At the r2SCAN+U level, monoclinic LiMnOsTcO₆ (C2) shows a computed direct gap E_g^dir of 0.42 eV.
At the DFT-HSE06 level, Ruddlesden–Popper Sr3V2O7 (I4/mmm) shows a computed direct gap E_g^dir of 2.12 eV, a density ρ of 5.28 g/cc and a formation energy ΔE_cp relative to the most competing phases of 11 meV atom⁻¹.
According to r2SCANh, monoclinic LiLuZnWO₆ (P2₁) has a computed direct gap E_g^dir of 4.31 eV, a computed energy gap including spin-orbit interaction of 4.11 eV, a density ρ of 8.05 g/cc and a formation energy ΔE_cp relative to the most competing phases of 70 meV atom⁻¹.
At the r2SCAN+rVV10 level, triclinic RuTaO₅ (P1̄) shows a computed direct gap E_g^dir of 0.91 eV.
According to DFT-HSE06, SrTiF6 (R-3) has a computed direct gap E_g^dir of 7.30 eV.
At the DFT-r2SCAN level, monoclinic Ca₃Y₂Sb₄ (P2₁) shows a computed direct gap E_g^dir of 0.25 eV.
According to DFT-HSE06, monoclinic Mn₃SiO₈ (C2/m) has a computed direct gap E_g^dir of 2.43 eV, a density ρ of 5.07 g/cc and a formation energy ΔE_cp relative to the most competing phases of 54 meV atom⁻¹.
When LaTiO3 (Pnma) is measured, the band gap is 0.2 eV (300 K, optical conductivity). At the r2SCANh level, orthorhombic LaTiO3 (Pnma) shows a computed direct gap E_g^dir of 1.38 eV, a density ρ of 6.26 g/cc and a formation energy ΔE_cp relative to the most competing phases of -43 meV atom⁻¹.